DFT results

With DFT-PBEsol, we obtain for the Ge_{Cu}^{0} defect (site 2 of 3) in Cu5Ge [C2/m] (36-atom cell) a N(E) within ~0.4 eV of E_F of 0.295 states/eV per atom.
Calculations on RbCdInBr6 [P312] with DFT (LDA) (remark: doubtful: it relaxed to a cell whose proportions differ from the given one's by over 8%) yield an elastic constant C33 of 32.01 GPa, an elastic constant C44 of 6.61 GPa, a VRH Poisson's ratio of 0.405, a polycrystalline P-wave velocity of 2.789 km/s, an aggregate shear-wave velocity V_S of 1.117 km/s and a Debye temperature from elastic wave velocities of 119.2 K.
Calculations on a (11-20) slab of GdCuO2 [R-3m] (3.6 Å film) with DFT-r2SCAN yield a surface formation energy of 0.86 J/m^2.
Calculations on Ga6PAs4Sb [Cm] with DFT-PBEsol yield a theoretical HOMO-LUMO energy gap ΔE_HL of 0.060 eV.
With r2SCAN+SOC, we obtain for SrCaPt2Al6 [Amm2] an enthalpy of formation of -0.73 eV/atom.
Calculations on the Nb_{Ca} defect in C4A3 (Ca4Al6O13) [I-43m] (1 in 8) with DFT-r2SCAN (remark: doubtful) yield a maximum spin magnetic moment on a single atom of 1.218 μB.
Calculations on the Co_{Ni} defect in SrNiGe3 [I4mm] (1 in 5) with rVV10 yield a N(E) within ~0.4 eV of E_F of 0.361 states/eV per atom.
With DFT-r2SCAN, we obtain for Mg2AgGaS4 [I-42m] an enthalpy of formation of -1.15 eV/atom.
Calculations on a (010) slab of SrZn2Al5 [Immm] (7.3 Å film) with DFT-HSE06 yield a theoretical bandgap energy of 0.00 eV.
With DFT-HSE06, we obtain for a (11-20) slab of CaYS2 [P63/mmc] (5.8 Å film) a N(E) within ~0.2 eV of E_F of 0.455 states/eV per atom.
Calculations on the V_{O}^{0} defect in Ba2ZnO2Cl2 [C2/m] (28-atom cell, from the pure elements) with DFT-PBEsol yield an energy of formation of 4.36 eV.
Calculations on Sc substituting for Cu in 2H-CuAlO2 [P63/mmc] (1 in 8) with r2SCAN0 yield a theoretical largest energy gap near the Fermi level of 1.676 eV and a theoretical HOMO-LUMO energy gap ΔE_HL of 0.934 eV.
With r2SCAN+SOC, we obtain for the (101) surface of Rh5Cu [P4/mmm] (5.2 Å film) a N(E) within ~0.2 eV of E_F of 1.692 states/eV per atom.
Calculations on the Zn_{Pd} defect in La2CoPdC [P4/mmm] (1 in 6) with r2SCAN-L (remark: doubtful: it includes the strain energy of another functional's geometry) yield a ΔE_sub of 0.86 eV.
Calculations on Cd substituting for Li in Li2CuAsS4 [I-42m] (1 in 8) with DFT (LDA) (remark: doubtful: it includes the strain energy of another functional's geometry) yield a ΔE_sub of 1.44 eV.
Calculations on Ti2VIr3 [P4/mmm] with DFT-r2SCAN yield an average volume per atom of 14.5 A^3/atom.
With DFT (LDA), we obtain for the V_{Hf}^{0} defect (next to 8 Cu, 4 Ga and 2 Hf) in Hf2Cu3Ga [Fmmm] (36-atom cell) a N(E) within ~0.4 eV of E_F of 0.668 states/eV per atom.
Calculations on Fe2Pd7 [Fmmm] with EAM (force field) yield a bulk elastic modulus of 194 GPa.
Calculations on W2RuSe4 [P-1] with PET-OMAD-S (machine-learned potential) yield an enthalpy of formation of -0.43 eV/atom.
With DFT (LDA), we obtain for rock-salt indium monoarsenide [Fm-3m] a N(E) within ~0.4 eV of E_F of 0.559 states/eV per atom.
Calculations on the S_{Cl} defect in Rb2AgCoCl6 [Fm-3m] (1 in 24) with MS1 (remark: doubtful: it includes the strain energy of another functional's geometry) yield a ΔE_sub of 3.52 eV.
With CAM-B3LYP, we obtain for the Te_{Se} defect (site 4 of 4) in SnGe3Se8 [C2] (1 in 24) a theoretical largest energy gap near the Fermi level of 4.928 eV and a theoretical HOMO-LUMO energy gap ΔE_HL of 4.928 eV.
With HSEsol, we obtain for a (110) slab of post-perovskite calcium metastannate (12.0 Å film) a valence band maximum below the vacuum level of 6.67 eV. When CaSnO3 (Pnma) is measured, the ionisation energy is 8.305 eV (film, 12 nm, in situ UPS).
Calculations on a (110) slab of γ-cuprous iodide [F-43m] (8.4 Å film) with DFT-PBEsol yield a valence band maximum below the vacuum level of 4.64 eV. In experiments on CuI (F-43m), the ionisation energy is 5.2 eV.